DFT results

1. delafossite CuFeO2 [R-3m]: DFT-HSE06 highest zone-centre vibrational wavenumber from HSE06, excluding the LO shift 697 cm-1, HSE06 integrated intensity of the strongest infrared band 2027 km/mol per formula unit, HSE06 total integrated infrared absorption intensity per unit volume 58.95 km/mol per Å³, strongest IR line intensity normalized to the sum of all IR intensities, calculated with HSE06 75 %, ν (strongest IR line, HSE06) 326 cm-1 [experimental value: highest zone-centre phonon = 692 cm⁻¹ (delafossite 3R rhombohedral, single crystal, 300 K, polarized micro-Raman)]
2. Mg6Au [Cmcm]: DFT-r2SCAN ρ 3.88 g/cm^3, signed distance to the hull of all other phases (positive above) 17 meV atom⁻¹, cohesion energy 2.18 eV/atom, density of states at the Fermi level 0.29 per eV per atom
3. Lu2GeI2 [#166]: DFT-r2SCAN bulk modulus 20 GPa
4. tetragonal TlInTe2: AMSET (on r²SCAN's bands) electron mobility in the photodiode 94.7 cm²/Vs, μp in the photodiode 28.2 cm²/Vs